Computed values

rutile SnO2 (P42/mnm) was studied in MACE-MPA-0 (machine-learned potential), where its elastic constant C44 equals 86.04 GPa, its Poisson's ratio (Hill average) equals 0.290, its longitudinal speed of sound in a polycrystal equals 6.559 km/s, its transverse speed of sound in a polycrystal equals 3.564 km/s and its elastic Debye temperature equals 509.6 K. Experimentally, it has a C44 of 103.1 GPa (single crystal, 300 K), a Poisson's ratio of 0.29 (298 K), a longitudinal speed of sound of 7.05 km/s, a transverse speed of sound of 3.75 km/s (polycrystal, ultrasonic) and a Debye temperature of 570 K.
MgGeN2 (P3m1) was studied in PBE, where its elastic constant C44 equals 55.65 GPa, its Poisson's ratio (Hill average) equals 0.268, its longitudinal speed of sound in a polycrystal equals 7.246 km/s, its transverse speed of sound in a polycrystal equals 4.079 km/s and its elastic Debye temperature equals 585.2 K.
SnCuAg2 (P-6m2, no. 187) was studied in PET-MAD-S 1.6 (machine-learned potential), where its elastic constant C44 equals 18.80 GPa, its Poisson's ratio (Hill average) equals 0.398, its longitudinal speed of sound in a polycrystal equals 3.408 km/s, its transverse speed of sound in a polycrystal equals 1.405 km/s and its elastic Debye temperature equals 180.5 K.
Rh (metallic rhodium) was studied in r2SCAN, where its elastic constant C44 equals 194.5 GPa. Measurements on Rh (Fm-3m) find a C44 of 184.1 GPa (single crystal, 300 K).
Within SevenNet-0 (machine-learned potential), Mg2AgSn2 (I41/amd) (remark: doubtful: it relaxed to a cell whose proportions differ from the given one's by over 8%) is found to have an elastic constant C44 of 3.03 GPa, a Poisson's ratio (Hill average) of 0.462, a longitudinal speed of sound in a polycrystal of 2.956 km/s, a transverse speed of sound in a polycrystal of 0.782 km/s and an elastic Debye temperature of 92.04 K.
Fe6AgNi (P-6m2) was studied in EAM (force field), where its elastic constant C44 equals 30.56 GPa, its Poisson's ratio (Hill average) equals 0.353, its longitudinal speed of sound in a polycrystal equals 4.430 km/s, its transverse speed of sound in a polycrystal equals 2.112 km/s and its elastic Debye temperature equals 303.1 K.
InScY2N4 (R3m, no. 160) was studied in PET-OMat-S (machine-learned potential), where its elastic constant C44 equals 80.37 GPa.
Within revPBE+D3(BJ), trigonal tellurium (P3221, no. 154) is found to have an elastic constant C44 of 60.61 GPa, a Poisson's ratio (Hill average) of 0.228, a longitudinal speed of sound in a polycrystal of 3.506 km/s, a transverse speed of sound in a polycrystal of 2.082 km/s and an elastic Debye temperature of 219.2 K. Measurements on Te (P3221) find a C44 of 31.4 GPa (trigonal, adiabatic), a Poisson's ratio of 0.33 (hexagonal), a longitudinal speed of sound of 2610 m/s, or 2.61 km/s (hexagonal, 293 K), a transverse speed of sound of 1.41 km/s (polycrystal, 98% dense, ultrasonic pulse-echo) and a Debye temperature of 153 K (trigonal).
SiSSe (P3m1, no. 156) was studied in PBE+D3(BJ), where its elastic constant C44 equals 12.21 GPa.
Within SevenNet-l3i5 (machine-learned potential), WGeSi (I4mm, no. 107) is found to have an elastic constant C44 of 108.8 GPa.
Within PET-OMat-S (machine-learned potential), Al2TiBiO6 (R3, no. 146) is found to have an elastic constant C44 of 68.79 GPa, a Poisson's ratio (Hill average) of 0.293, a longitudinal speed of sound in a polycrystal of 6.456 km/s, a transverse speed of sound in a polycrystal of 3.494 km/s and an elastic Debye temperature of 528.2 K.
Pt2NBr (P-4m2, no. 115) was studied in PET-OMAD-S (machine-learned potential), where its elastic constant C44 equals 16.95 GPa, its Poisson's ratio (Hill average) equals 0.398, its longitudinal speed of sound in a polycrystal equals 3.564 km/s, its transverse speed of sound in a polycrystal equals 1.469 km/s and its elastic Debye temperature equals 195.5 K.
AlAgSSe (R3m, no. 160) was studied in PBE (remark: doubtful), where its elastic constant C44 equals 11.65 GPa, its Poisson's ratio (Hill average) equals 0.371, its longitudinal speed of sound in a polycrystal equals 3.934 km/s, its transverse speed of sound in a polycrystal equals 1.782 km/s and its elastic Debye temperature equals 206.9 K.
AlIn5Ni3 (P3m1, no. 156) was studied in MACE-MPA-0 (machine-learned potential), where its elastic constant C44 equals 34.59 GPa.
Within SevenNet-0 (machine-learned potential), Zr2LaNaO6 (P4/mmm, no. 123) is found to have an elastic constant C44 of 52.09 GPa, a Poisson's ratio (Hill average) of 0.312, a longitudinal speed of sound in a polycrystal of 7.082 km/s, a transverse speed of sound in a polycrystal of 3.702 km/s and an elastic Debye temperature of 506.8 K.
Within MACE-MPA-0 (machine-learned potential), BiTh2O2I (P4mm, no. 99) is found to have an elastic constant C44 of 48.67 GPa, a Poisson's ratio (Hill average) of 0.224, a longitudinal speed of sound in a polycrystal of 3.158 km/s, a transverse speed of sound in a polycrystal of 1.884 km/s and an elastic Debye temperature of 219.9 K.
TiN (titanium mononitride) was studied in PBE, where its elastic constant C44 equals 165.8 GPa, its Poisson's ratio (Hill average) equals 0.224, its longitudinal speed of sound in a polycrystal equals 9.917 km/s, its transverse speed of sound in a polycrystal equals 5.918 km/s and its elastic Debye temperature equals 917.2 K. In experiments on it, the C44 is 163 GPa (cubic), the Poisson's ratio is 0.25, the longitudinal speed of sound is 9.4 km/s (Brillouin scattering), the transverse speed of sound is 5.72 km/s (Brillouin scattering) and the Debye temperature is 636 K (rock-salt (B1)).
Within LDA, Sn2SbBr (P-6m2, no. 187) is found to have an elastic constant C44 of 26.25 GPa, a Poisson's ratio (Hill average) of 0.322, a longitudinal speed of sound in a polycrystal of 3.324 km/s, a transverse speed of sound in a polycrystal of 1.703 km/s and an elastic Debye temperature of 182.1 K.
Pb2CGe (R3m, no. 160) was studied in PET-MAD-S 1.6 (machine-learned potential), where its elastic constant C44 equals 23.19 GPa.
WMo3S8 (P-6m2) was studied in PET-OMAD-S+D3(BJ) (machine-learned potential), where its elastic constant C44 equals 26.27 GPa and its Poisson's ratio (Hill average) equals 0.237.
MnCoPt6 (P4mm) was studied in PET-OMat-S (machine-learned potential), where its elastic constant C44 equals 98.26 GPa, its Poisson's ratio (Hill average) equals 0.335, its longitudinal speed of sound in a polycrystal equals 4.108 km/s, its transverse speed of sound in a polycrystal equals 2.046 km/s and its elastic Debye temperature equals 277.7 K.
NbTaK2S6 (P4/mmm, no. 123) was studied in LDA, where its elastic constant C44 equals 30.81 GPa, its Poisson's ratio (Hill average) equals 0.294, its longitudinal speed of sound in a polycrystal equals 6.048 km/s, its transverse speed of sound in a polycrystal equals 3.268 km/s and its elastic Debye temperature equals 388.9 K.
CdIrTh (P-62m, no. 189) was studied in MACE-MPA-0 (machine-learned potential), where its elastic constant C44 equals 41.90 GPa, its Poisson's ratio (Hill average) equals 0.384, its longitudinal speed of sound in a polycrystal equals 3.416 km/s, its transverse speed of sound in a polycrystal equals 1.484 km/s and its elastic Debye temperature equals 176.6 K.
SbGaAs2 (P3m1, no. 156) was studied in LDA, where its elastic constant C44 equals -27.41 GPa.
InGa3P2Sb2 (R3m) was studied in PET-MAD-S 1.6 (machine-learned potential), where its elastic constant C44 equals 30.36 GPa, its Poisson's ratio (Hill average) equals 0.263, its Vickers hardness (empirical estimate) equals 4.970 GPa, its longitudinal speed of sound in a polycrystal equals 4.503 km/s, its transverse speed of sound in a polycrystal equals 2.554 km/s and its elastic Debye temperature equals 285.8 K.
Ru2GeSi (P4/mmm, no. 123) was studied in PET-OMat-S (machine-learned potential), where its elastic constant C44 equals 69.02 GPa, its Poisson's ratio (Hill average) equals 0.315, its longitudinal speed of sound in a polycrystal equals 6.113 km/s, its transverse speed of sound in a polycrystal equals 3.174 km/s and its elastic Debye temperature equals 446.5 K.
Within SevenNet-l3i5 (machine-learned potential), AlNbO4 (aluminium niobate) (I-4m2, no. 119) is found to have an elastic constant C44 of 48.61 GPa, a Poisson's ratio (Hill average) of 0.348, a longitudinal speed of sound in a polycrystal of 7.608 km/s, a transverse speed of sound in a polycrystal of 3.676 km/s and an elastic Debye temperature of 538.6 K.
Within SevenNet-0 (machine-learned potential), NiPtRu2 (P3m1, no. 156) is found to have an elastic constant C44 of 54.21 GPa, a Poisson's ratio (Hill average) of 0.400, a longitudinal speed of sound in a polycrystal of 5.260 km/s, a transverse speed of sound in a polycrystal of 2.145 km/s and an elastic Debye temperature of 303.7 K.
Sc2YN3 (P-3m1) was studied in PET-MAD-S 1.6 (machine-learned potential), where its elastic constant C44 equals 146.7 GPa.
WTaC (P3m1, no. 156) was studied in PET-OMAD-S (machine-learned potential), where its elastic constant C44 equals 103.2 GPa, its Poisson's ratio (Hill average) equals 0.308, its longitudinal speed of sound in a polycrystal equals 5.208 km/s, its transverse speed of sound in a polycrystal equals 2.744 km/s and its elastic Debye temperature equals 389.4 K.
Sc2Se2Te (R3m, no. 160) was studied in LDA, where its elastic constant C44 equals 14.21 GPa.
Nb2W3 (I4/mmm) was studied in PET-MAD-S 1.6 (machine-learned potential), where its elastic constant C44 equals 70.38 GPa, its Poisson's ratio (Hill average) equals 0.309, its longitudinal speed of sound in a polycrystal equals 4.394 km/s, its transverse speed of sound in a polycrystal equals 2.312 km/s and its elastic Debye temperature equals 300.5 K.